Computed values

crystal & symmetry & system & theory & computed smallest direct gap [eV] & experiment \\
\hline
vacancy-ordered double perovskite cesium hexabromostannate(IV) & - & - & HSE & 2.521 & - \\
α-V2O5 & Pmmn & +4.5% uniaxial strain along [010], other dimensions held & DFT-LDA & 2.097 & unstrained V2O5 (Pmmn): smallest direct gap = 2.3 eV (powder, diffuse reflectance) \\